Task: estimate the PBEsol result for Al3As2Sb [#156].
Answer: frequency of the lowest Γ-point optical mode (negative values denote imaginary frequencies) 50.51 cm⁻¹

Q: What does PET-OMat-S (machine-learned potential) give for CoRhPt2Cu2 [#25] (remark: without LO-TO splitting)?
A: The highest-frequency Γ mode without LO–TO splitting is 223 cm⁻¹.

Q: What does rSCAN give for TiNbN2 [Pmm2] (on the lattice of TiWN2)?
A: The calculated band gap E_g is 0.00 eV.

Task: estimate the PW91 result for MnZn3 [#221] (remark: not the ground state).
Answer: mean atomic volume 13.3 A^3/atom
Experimentally, MnZn3 (Pm-3m) has a volume of 14.38 Å³/atom (diffraction).

Task: estimate the PBEsol result for Al5BN6 [#156] (at 10 GPa).
Answer: hole effective mass (harmonic mean over directions) 0.920 m₀

Q: What does MACE-MPA-0+D3(BJ) (machine-learned potential) give for MoCr2Si6 [#21] (+0.5% isotropic strain within the (010) plane)?
A: The ΔE vs. the undeformed cell is 1.047 meV atom⁻¹ and the mean in-plane normal stress in the tension-positive convention is 2.710 GPa.

Task: estimate the MACE-MPA-0 (machine-learned potential) result for Ba2SrTi3O9 [#164] (-2% [11-20] uniaxial strain).
Answer: ΔE vs. the undeformed cell 4.547 meV atom⁻¹ and uniaxial stress (+ tensile, − compressive) -5.740 GPa

Q: What does LDA give for Y3InGaN5 [#160]?
A: The E_form is -1.24 eV atom⁻¹.

Task: estimate the PBEsol result for MgCrPBr [#25].
Answer: net magnetization 1.00 Bohr magnetons per atom

Task: estimate the PW91 result for HfMoN2 [P-3m1] (-3% biaxial strain in the (10-10) plane).
Answer: electronic DOS in a window of about ±0.2 eV centered on the Fermi energy 0.319 states/eV per atom

Q: What does PBEsol give for MoB2 [#194]?
A: The density is 6.930 g cm⁻³, the average nearest-neighbor distance ⟨d_NN⟩ is 1.944 Å, the length of lattice vector a is 2.907 Å, the unit cell dimension c is 7.699 Å and the mean Mo-site bond distance (CN = 8) is 2.303 Å.
Measurements on MoB2 (AlB2 type, P6/mmm) find a density of 7780 kg/m³.

Q: What does rev-vdW-DF2 give for Sn2CdO3 [#129]?
A: The density is 5.763 g cm⁻³, the average nearest-neighbor distance ⟨d_NN⟩ is 2.246 Å, the length of lattice vector a is 4.009 Å, the unit cell dimension c is 14.26 Å and the mean Cd-site bond distance (CN = 4) is 2.185 Å.

Task: estimate the LDA result for WMoN2 [#156] (-1.2% isotropic strain within the (0001) plane).
Answer: calculated band gap E_g 0.00 eV

Task: estimate the PBEsol result for HfZrO4 [#115] (+1% [001] uniaxial strain).
Answer: mean atomic volume 11.1 A^3/atom

Q: What does rev-vdW-DF2 give for Ru3HgC [#221] (remark: doubtful)?
A: The highest spin moment of any atom is 0.000 μB.

Q: What does GW (G0W0 from PBE) give for HfPtS4 [P2/m] (+1.5% biaxial strain in the (100) plane)?
A: The calculated lowest direct band-gap energy E_dir is 1.532 eV.

Task: estimate the WC result for La2FeAlO6 [#123] (remark: doubtful).
Answer: highest spin moment of any atom 2.045 μB

Q: What does PBE+D3(BJ) give for bayerite H3AlO3 [#14]?
A: The calculated band gap E_g is 5.61 eV.

Q: What does PBE give for Mg2ScGa3O8 [#8] (-1.5% isotropic strain within the (001) plane)?
A: The ΔE vs. the undeformed cell is 3.448 meV atom⁻¹ and the mean in-plane normal stress in the tension-positive convention is -3.119 GPa.

Q: What does PBE give for BaPbHf2O6 [#25] (+1.6% [001] uniaxial strain)?
A: The ΔE vs. the undeformed cell is 2.178 meV atom⁻¹ and the uniaxial stress (+ tensile, − compressive) is 2.889 GPa.

Task: estimate the rev-vdW-DF2 result for B6N5Sb [#155].
Answer: hole effective mass (harmonic mean over directions) 0.353 m₀

Task: estimate the PBEsol result for ScAlN2 [P4/mmm].
Answer: incompressibility 227 GPa

Task: estimate the PET-MAD-S 1.6 (machine-learned potential) result for Pt6GeSi2 [#157] (at 4 GPa).
Answer: mean atomic volume 14.8 A^3/atom

Q: What does PBEsol give for ScTiInC [#187] ([0001]–[11-20] shear strain: +3.6%)?
A: The average nearest-neighbor distance ⟨d_NN⟩ is 2.377 Å, the minimum distance from Ti to its nearest neighbors is 2.106 Å and the longest center-to-vertex distance in the Ti coordination polyhedron is 2.114 Å.